HSE06 run on Mg5ZnSe (space group P4/mmm) finished: V/N = 22.3 Å3/atom
GW (G0W0@PBEsol) run on TiP2S6 (space group R3) finished: calculated VBM–CBM gap = 2.57 eV
MACE-MPA-0 (machine-learned potential) run on LiZn2InSe4 (space group I-42m) (remark: without LO-TO splitting) finished: highest-frequency Γ mode without LO–TO splitting = 379 1/cm
r2SCAN run on tin dioxide (space group Pmn2_1) (remark: doubtful: this method may have relaxed the cell to another structure than the given one; without LO-TO splitting) finished: highest-frequency Γ mode without LO–TO splitting = 720 1/cm [expt.: SnO2 (rutile, P42/mnm): highest zone-centre phonon 779.2 cm⁻¹ (powder, Raman)]
HSE06 run on Sc2GeTe (space group R3m) (remark: without LO-TO splitting) finished: highest-frequency Γ mode without LO–TO splitting = 269 1/cm
PBEsol run on W2VC3 (space group Cm) finished: longitudinal wave velocity of the polycrystalline aggregate = 7.304 km s⁻¹, isotropic aggregate VS = 4.273 km s⁻¹, ΘD (elastic) = 657.2 K
HSE06+D3(BJ) run on TiWSSe3 (space group P3m1) finished: bulk modulus K = 62 GPa
CAM-B3LYP run on MgZn2O3 (space group P3m1), +4.5% biaxial strain parallel to (0001) finished: calculated VBM–CBM gap = 5.91 eV [expt.: MgZn2O3 (alloy, P63mc): band gap 3.99 eV (film, optical transmission)]
rev-vdW-DF2 run on AlBN2 (space group Pm), at 10 GPa finished: minimum optical phonon frequency ω_min at the Γ point (imaginary modes negative) = 430.1 1/cm, direction-averaged lattice contribution to the thermal conductivity at 300 K = 147.3 W/(m·K), lattice contribution to the thermal conductivity normal to the c axis at 300 K = 156.4 W/(m·K), lattice thermal conductivity (κxx + κyy + κzz)/3 at 300 K with one isotope per element = 151.0 W/(m·K)
HSE06 run on Li2PdF3Cl (space group Amm2) finished: calculated lowest direct bandgap = 2.368 eV
PBEsol run on wurtz-stannite Cu2CdSiSe4, +4.5% shear deformation between [100] and [001] finished: minimum optical phonon frequency ω_min at the Γ point (imaginary modes negative) = 38.27 1/cm
PBEsol run on ordered GeS0.2Te0.8 (space group C2/m) finished: V/N = 24.3 Å3/atom